Formula & Symmetry & System & observed & Method & Remark & Volume per atom [Å3/atom] \\
\hline
Na6OTe2 & No. 164 & - & - & r2SCAN+D3(BJ)-ATM & - & 23 \\
WO3 & P4/nmm & - & volume 13.83 Å³/atom (diffraction) & AM05 & - & 14 \\
Al2B2N2SbAs & No. 8 & - & - & vdW-DF-cx & - & 14 \\
ordered Zn0.25Cd0.75Te & No. 160 & - & - & Stillinger-Weber (force field) & - & 32 \\
AlB5P5As & Pm & -1% uniaxial strain along [010] & - & GFN1-xTB (tight binding) & - & 14 \\
L12 MnNi3 & Pm-3m & - & volume 11.60 Å³/atom (diffraction) & HSE06 & - & 12 \\
LaSH & No. 194 & - & - & r²SCAN & - & 18 \\
ZnO & F-43m & -0.8% uniaxial strain along [110] & unstrained ZnO (P63mc): volume 11.90 Å³/atom (298 K, diffraction) & CHGNet 0.3.0 (machine-learned potential) & - & 12 \\
TiMoRu3Ir3 & No. 99 & - & - & PET-OMat-S (machine-learned potential) & - & 14 \\
LiO & No. 12 & 6 GPa & LiO (P63/mmc) at ambient pressure: volume 8.37 Å³/atom (diffraction) & LDA & - & 8 \\
Ba2Sc2O5 & P4/mmm & - & - & PBEsol & - & 15 \\
Hf3S5Se & No. 146 & - & - & optB88-vdW & - & 23 \\
Ca2LaFeO6 & No. 225 & - & - & HSE06 & not the ground state & 14 \\
In2TeS4 & No. 12 & - & - & vdW-DF2 & - & 30 \\
CdBr3 & No. 5 & - & - & PBEsol & - & 36 \\
CuPdAg4 & C2/m & - & - & PET-MAD-S 1.6 (machine-learned potential) & - & 16 \\
In4Al4SbAs7 & No. 160 & - & - & PET-MAD-S 1.6 (machine-learned potential) & - & 26 \\
ordered Mg0.5Hg0.5O & No. 166 & 16 GPa & - & optB88-vdW & - & 12 \\
Ag2Ga2SSe3 & No. 5 & - & - & HISS & - & 24 \\
BaY2Se3 & P-3m1 & - & - & HSE06 & - & 27 \\
LaInSe2 & No. 38 & - & - & r²SCAN & - & 27 \\
ordered GaAs0.5Sb0.5 & No. 25 & - & - & LDA & - & 25 \\
MgAgSb & No. 216 & - & MgAgSb (I-4c2): volume 22.27 Å³/atom (diffraction) & r2SCAN-L & - & 23 \\
Rb2SnBrCl3I2 & No. 42 & - & - & PBEsol & - & 34 \\
trigonal BaSi2 & No. 164 & - & volume 25.20 Å³/atom (diffraction) & TPSS & - & 25 \\
GaN & - & - & volume 11.52 Å³/atom (diffraction) & LDA & - & 11 \\
LaCoGa5 & No. 123 & - & - & MACE-MPA-0 (machine-learned potential) & - & 19 \\
SnSiC & Imm2 & - & - & vdW-DF-cx & - & 17 \\
Zr2Co2BiSb & No. 115 & 1/1 superlattice & - & optB88-vdW & - & 19 \\
Mg4RhAg & No. 123 & 4.5 GPa & - & HSE06 & - & 17 \\
Ge2BiSbSe5 & Cm & - & - & PET-OMat-S (machine-learned potential) & - & 28 \\
Y3Sb2Se & No. 164 & - & - & SCAN & - & 28 \\